First-principles data

Calculations on Ag₇In₂ (P3̄m1, #164) with DFT-r2SCAN yield a formation energy per atom of -0.03 eV atom⁻¹.

Calculations on KSrCO₃F (P6̄m2, #187) with SevenNet-0 (machine-learned potential) yield an atomic volume of 16.7 Å³/atom. Experimentally, it has a volume of 16.07 Å³/atom (293 K, diffraction).

With DFT-PBEsol, we obtain for Pt₂AgAuGa₄ (Pm, #6) ((010) biaxial strain, ε∥ = +2%, ε⊥ = 0) a calculated band-gap energy of 0.00 eV.

With r2SCAN+SOC, we obtain for Zr₃Bi₂Sb (Cmcm, #63) (remark: doubtful: it includes the strain energy of another functional's geometry) a formation energy per atom of -0.59 eV atom⁻¹.

With DFT (LDA), we obtain for WSi₂ (Pnma, #62) (-1.6% (001) biaxial strain) an atomic volume of 13.6 Å³/atom. In experiments on unstrained WSi2 (I4/mmm), the volume is 13.48 Å³/atom (diffraction).

Calculations on NbCoSn (P-62m) with PET-OMat-S (machine-learned potential) yield an elastic stiffness constant C44 of 81.17 GPa, a polycrystalline Poisson's ratio ν (Hill average) of 0.382, a longitudinal sound speed in the polycrystalline material of 4.878 km s⁻¹, a transverse acoustic velocity vT in polycrystalline form of 2.134 km s⁻¹ and a Debye temperature derived from elastic moduli of 281.4 K.

Calculations on Pt₅PbP (P4/mmm, #123) (+1.2% (110) biaxial strain) with DFT-PBEsol yield an atomic volume of 16.4 Å³/atom.

With TPSS, we obtain for AuAgIn₂ (P3m1, #156) (remark: doubtful) an average band velocity magnitude at EF of 7.982 10⁵ m/s.

With HSE12, we obtain for AuBiTe (C2/c) a calculated band-gap energy of 0.66 eV.

Calculations on L12 TiCo3 (Pm-3m) (+3% biaxial strain in the (110) plane, other dimensions held) with DFT-r2SCAN (remark: doubtful) yield a net magnetic moment μ of 0.70 μB per atom.

With DFT-HSE06, we obtain for CaSr₂RhO₅ (Immm, #71) (remark: doubtful: the k-mesh, or the interpolation on it, may be too coarse) a mean density of states in a window of roughly ±0.2 eV centred on EF of 0.087 states/eV per atom.

With DFT-PBEsol, we obtain for Ba₂ZnO₃ (Immm, #71) (uniaxially strained by -1% along [100]) an atomic volume of 17.1 Å³/atom. Experiment gives unstrained Ba2ZnO3 (C2/c) a volume of 17.36 Å³/atom (diffraction).

Calculations on IrSbS (P2₁/c, #14) with DFT-HSE06 yield a calculated band-gap energy of 1.34 eV.

With SevenNet-0 (machine-learned potential), we obtain for CrRu₂ZnN (P4/mmm, #123) an atomic volume of 12.7 Å³/atom.

Calculations on BeCdHgSe₃ (P3m1, #156) (-1% (0001) biaxial strain) with DFT-PBEsol yield a strain energy per atom of 1.402 meV per atom and an average of the two in-plane principal stresses (tension taken as positive) of -0.841 GPa.

With DFT-PBEsol, we obtain for YPd₂Al₃ (P6/mmm, #191) (at the lattice parameters of UPd₂Al₃) an elastic stiffness constant C33 of 264.1 GPa, an elastic stiffness constant C44 of 72.82 GPa, a polycrystalline Poisson's ratio ν (Hill average) of 0.263, a longitudinal sound speed in the polycrystalline material of 6.004 km s⁻¹, a transverse acoustic velocity vT in polycrystalline form of 3.406 km s⁻¹ and a Debye temperature derived from elastic moduli of 437.9 K.